Calculated properties

* ordered InSb$_{0.5}$As$_{0.5}$ (I-42d, no. 122): GW (G0W0 from HSE06) calculated bandgap energy 0.33 eV; vs experimental value: InSb0.5As0.5 (alloy, zinc blende, F-43m): band gap 0.11 eV (film, 5 K, magneto-infrared transmission)
* C12H10Br2CdN4S2 (C2/c): HSE06 calculated bandgap energy 2.17 eV
* LaRh2GeP (P4/nmm): HSE06 calculated bandgap energy 0.00 eV
* MnSc$_2$NpO$_8$ (Cmmm, no. 65): HSE06 calculated bandgap energy 2.62 eV
* barium vanadium sulfide (Cmc2$_1$, no. 36): HSE06 calculated bandgap energy 1.95 eV
* MnV$_2$Se$_2$S$_2$ (C2/m, no. 12): HSE06 calculated bandgap energy 1.10 eV
* MgZr2O5 (Cmcm): GW (G0W0 from r2SCAN) calculated bandgap energy 6.89 eV
* platinum dioxide (R-3m, no. 166): HSE06 calculated bandgap energy 3.05 eV; vs experimental value: PtO2 (P-3m1): band gap 1.8 eV (nanostructure, quoted from Jin et al.)
* Ta$_2$PdSe$_2$S$_4$ (C2/m, no. 12): HSE06 calculated bandgap energy 0.00 eV
* NaN3 (R-3m): HSE06 calculated bandgap energy 5.35 eV
* C$_{22}$H$_{40}$N$_{10}$O$_8$ (P-1, no. 2): HSE06 calculated bandgap energy 4.91 eV
* MgGeB2O6 (C2/c): HSE06 calculated bandgap energy 5.71 eV
* C$_{12}$H$_{14}$N$_2$S$_6$ (P-1, no. 2): HSE06 calculated bandgap energy 1.63 eV
* monoclinic Sr2HfNbO6 (C2/m): HSE06 calculated bandgap energy 0.51 eV
* Ca$_2$FeAl$_2$HSi$_4$BO$_{16}$ (P-1, no. 2): r2SCAN+U calculated bandgap energy 3.29 eV
* AlW$_4$Se$_8$ (F-43m, no. 216): HSE06 calculated bandgap energy 0.88 eV
* RbTlGeOS$_2$ (C2/m, no. 12): r2SCAN+rVV10 calculated bandgap energy 2.76 eV
* MgNiRuIn (F-43m, no. 216): r²SCAN calculated bandgap energy 0.00 eV
* Y$_2$FeNi$_2$ (Immm, no. 71): r²SCAN calculated bandgap energy 0.00 eV
* Y$_8$PdTe$_4$Se$_3$ (R-3m, no. 166): HSE06 calculated bandgap energy 0.00 eV
* Ag4(SO4)Te (P213): HSE06 calculated bandgap energy 1.82 eV
* GdSbAt6 (C2): r2SCAN+rVV10 calculated bandgap energy 1.97 eV
* K$_3$TlTh$_2$S$_6$ (C2/m, no. 12): HSE06 calculated bandgap energy 2.17 eV
* InAsTe$_3$ (P2$_1$/m, no. 11): HSE06 calculated bandgap energy 0.10 eV